Calculated properties

| Crystal | Space group | Case | Theory | Remark | Atomic volume [Å³ per atom] | experiment |
|---|---|---|---|---|---|---|
| Ta5As2P3 | P-6m2, #187 | - | PET-OMat-S (machine-learned potential) | - | 16.6 | - |
| TeSe2 | C2, #5 | uniaxial strain ∥ [010]: -1.6% | optB86b-vdW | doubtful: it relaxed to a cell whose proportions differ from the given one's by over 8% | 27.2 | - |
| LuAlB2O6 | R-3, #148 | - | OFR2 | - | 9.5 | - |
| In5P3S3 | Pmm2, #25 | - | DFT-PBEsol | - | 26.2 | - |
| B2PAs | I-42d, #122 | uniaxial strain ∥ [110]: -4.5% | DFT-r2SCAN | - | 12.2 | - |
| SnSi5C2 | Amm2 | - | PET-OMAD-S (machine-learned potential) | - | 15.8 | - |
| YHfPt4Ge2 | P-6m2, #187 | - | PET-OMat-S (machine-learned potential) | - | 18.2 | - |
| SrHfIr2Al | I-4m2, #119 | - | PBEsol+SOC | - | 20.3 | - |
| titanium disulfide (TiS2) | P42/mnm, #136 | under 4 GPa | DFT-HSE06 | - | 18.7 | TiS2 (C2/m) at ambient pressure: volume 39.12 Å³/atom (diffraction) |
| CGe2Si2 | Imm2, #44 | - | r2SCAN+SOC | - | 16.8 | - |
| NiPd3In8 | Pm-3m | - | SCAN+rVV10 | - | 20.7 | - |
| Al3BAs4 | Pmm2, #25 | - | DFT-HSE06 | - | 20.4 | - |